First-principles data

theta-TaN (P-6m2) was studied in r2SCAN meta-GGA, where its volume equals 10.8 Å³/atom. When it is measured, the volume is 10.78 Å³/atom (diffraction).

LaPd6Al (#139) was studied in r2SCAN meta-GGA, where its volume equals 16.6 Å³/atom.